* Ta₃Cu₂ intermetallic [I4/mmm]: BEEF-vdW (remark: without LO-TO splitting) highest optical phonon frequency at Γ 192 cm^-1
* WNi₄Cu intermetallic [F4̄3m]: DFT-PBEsol bulk modulus K 252 GPa
* titanium sulfide TiS [Cmcm]: DFT-PBEsol average volume per atom 14 Å³/atom; vs expt.: TiS (R-3m): volume 14.86 Å³/atom (diffraction)
* BiSbSTeSe [Cm], -1% biaxial strain in the (100) plane: r2SCAN+D3(BJ) theoretical energy gap 0.5 eV